DFT (r2SCAN) run on SnSi3CGe3 (space group Pmm2) finished: cell length a = 3.839 Å, lattice constant b = 7.580 Å, c lattice constant = 5.421 Å, mass density = 4.557 g/cm³, mean distance to the closest neighbouring atom = 2.179 Å
DFT (r2SCAN) run on BeCdSe2 (space group Cm), -2.25% biaxial strain in the (010) plane finished: cell length a = 12.77 Å, lattice constant b = 3.991 Å, c lattice constant = 6.900 Å, mass density = 5.337 g/cm³, mean distance to the closest neighbouring atom = 2.315 Å, minimum first-shell distance around Cd = 2.602 Å
DFT (r2SCAN) run on InGa2B2As5 (space group R3m), at 3 GPa finished: cell length a = 3.772 Å, c lattice constant = 47.35 Å, mass density = 5.555 g/cm³, mean distance to the closest neighbouring atom = 2.230 Å, minimum first-shell distance around In = 2.498 Å, maximum distance from In to its first-shell neighbors = 2.563 Å
DFT (r2SCAN) run on TaNb2W2Mo (space group Cmmm) finished: cell length a = 3.225 Å, lattice constant b = 4.588 Å, c lattice constant = 13.57 Å, mass density = 13.74 g/cm³, mean distance to the closest neighbouring atom = 2.772 Å
DFT-PBEsol run on InTeS (space group Cmcm) finished: cell length a = 3.931 Å, lattice constant b = 13.86 Å, c lattice constant = 5.647 Å, mass density = 5.925 g/cm³, mean distance to the closest neighbouring atom = 2.685 Å, minimum first-shell distance around Te = 2.876 Å
hybrid DFT (HSE06) run on RaSr2S3 (space group P-3m1) finished: cell length a = 4.391 Å, c lattice constant = 10.83 Å, mass density = 4.569 g/cm³, mean distance to the closest neighbouring atom = 3.084 Å, mean interatomic distance between radium and its 6 nearest neighbouring atoms = 3.233 Å
r2SCAN+rVV10 run on WTe2 (space group R3m), +3% biaxial strain in the (0001) plane finished: cell length a = 3.655 Å, c lattice constant = 21.06 Å, mass density = 8.977 g/cm³, mean distance to the closest neighbouring atom = 2.747 Å, minimum first-shell distance around W = 2.747 Å, maximum distance from W to its first-shell neighbors = 2.748 Å; vs observed: unstrained WTe2 (orthorhombic, Pmn21): density 9.43 g/cm³ (298 K)
DFT (r2SCAN) run on Fr2CuAgTiS4 (space group C222), -1% uniaxial strain along [010] finished: cell length a = 6.098 Å, lattice constant b = 14.09 Å, c lattice constant = 5.731 Å, mass density = 5.351 g/cm³, mean distance to the closest neighbouring atom = 2.616 Å, minimum first-shell distance around S = 2.286 Å
DFT (r2SCAN) run on layered hexagonal MgMoN2 finished: cell length a = 2.909 Å, c lattice constant = 10.53 Å, mass density = 6.382 g/cm³, mean distance to the closest neighbouring atom = 2.126 Å; vs observed: a = 2.911, c = 10.55 Å (powder XRD)
DFT (r2SCAN) run on Y3Co2Pd (space group P4/mmm) finished: cell length a = 3.430 Å, c lattice constant = 10.26 Å, mass density = 6.753 g/cm³, mean distance to the closest neighbouring atom = 2.941 Å, mean interatomic distance between palladium and its 8 nearest neighbouring atoms = 3.014 Å
DFT (r2SCAN) run on B5N3PAs (space group Imm2) finished: cell length a = 2.864 Å, lattice constant b = 2.875 Å, c lattice constant = 20.23 Å, mass density = 4.029 g/cm³, mean distance to the closest neighbouring atom = 1.729 Å
DFT (r2SCAN) run on BaHfSb2O8 (space group C2/m) (remark: doubtful: two programs disagree under PBEsol) finished: cell length a = 8.667 Å
DFT (r2SCAN) run on NaCuHgSnSe4 (space group I-4) finished: cell length a = 5.870 Å, c lattice constant = 12.73 Å, mass density = 5.466 g/cm³, mean distance to the closest neighbouring atom = 2.527 Å, minimum first-shell distance around Hg = 2.697 Å, maximum distance from Hg to its first-shell neighbors = 2.697 Å
DFT (r2SCAN) run on Na2LiH2At (space group I4/mmm) finished: cell length a = 4.511 Å, c lattice constant = 11.00 Å, mass density = 3.930 g/cm³, mean distance to the closest neighbouring atom = 2.294 Å, mean interatomic distance between sodium and its 2 nearest neighbouring atoms = 2.402 Å, mean interatomic distance between lithium and its 2 nearest neighbouring atoms = 1.924 Å
DFT (r2SCAN) run on Li3NbO4 (space group I4/mmm), -0.75% biaxial strain in the (110) plane finished: cell length a = 4.098 Å, c lattice constant = 8.390 Å, mass density = 4.190 g/cm³, mean distance to the closest neighbouring atom = 1.999 Å, minimum first-shell distance around O = 1.909 Å, maximum distance from O to its first-shell neighbors = 2.286 Å
DFT (r2SCAN) run on PdAg3 (space group Pm-3m) finished: cell length a = 4.049 Å, mass density = 10.76 g/cm³, mean distance to the closest neighbouring atom = 2.863 Å, minimum pair distance r_min around Pd sites = 2.863 Å
DFT (r2SCAN) run on ordered Ga0.2Al0.8P (space group I-4) finished: cell length a = 8.655 Å, c lattice constant = 5.474 Å, mass density = 2.693 g/cm³, mean distance to the closest neighbouring atom = 2.370 Å, mean interatomic distance between phosphorus and its 4 nearest neighbouring atoms = 2.370 Å
DFT (r2SCAN) run on antiperovskite Sr3SnO finished: cell length a = 5.146 Å, mass density = 4.843 g/cm³, mean distance to the closest neighbouring atom = 2.786 Å, mean interatomic distance between tin and its 12 nearest neighbouring atoms = 3.639 Å; vs observed: a = 5.139 Å (cubic antiperovskite, single crystal, literature diffraction value), density 4.78 g/cm³ (perovskite type)
DFT (r2SCAN) run on Ga7As4Sb3 (space group R3m), at 4 GPa finished: cell length a = 4.075 Å, c lattice constant = 69.95 Å, mass density = 5.711 g/cm³, mean distance to the closest neighbouring atom = 2.452 Å, minimum first-shell distance around As = 2.409 Å, maximum distance from As to its first-shell neighbors = 2.468 Å
DFT (r2SCAN) run on Rb3NbSeTe3 (space group R3m) finished: cell length a = 12.62 Å, c lattice constant = 7.332 Å, mass density = 3.996 g/cm³, mean distance to the closest neighbouring atom = 2.851 Å, minimum first-shell distance around Se = 2.371 Å, maximum distance from Se to its first-shell neighbors = 2.371 Å
DFT (r2SCAN) run on Cu2MgGeSSe3 (space group Cm), at 2 GPa finished: cell length a = 7.911 Å, lattice constant b = 7.922 Å, c lattice constant = 6.666 Å, mass density = 4.847 g/cm³, mean distance to the closest neighbouring atom = 2.321 Å, average nearest-neighbor distance at the 4-coordinate Mg site = 2.532 Å
DFT (r2SCAN) run on PtPd5As (space group P4/mmm) finished: cell length a = 3.954 Å, c lattice constant = 7.004 Å, mass density = 12.16 g/cm³, mean distance to the closest neighbouring atom = 2.567 Å
DFT (r2SCAN) run on V2Mn3Al (space group Cmmm), +0.8% uniaxial strain along [100] (remark: doubtful) finished: cell length a = 4.278 Å, lattice constant b = 12.74 Å, c lattice constant = 3.028 Å, mass density = 5.910 g/cm³, mean distance to the closest neighbouring atom = 2.592 Å, minimum first-shell distance around Mn = 2.566 Å
DFT (r2SCAN) run on Ba3Sr3As4P2 (space group P-62m) finished: cell length a = 8.415 Å, c lattice constant = 6.416 Å, mass density = 4.374 g/cm³, mean distance to the closest neighbouring atom = 2.821 Å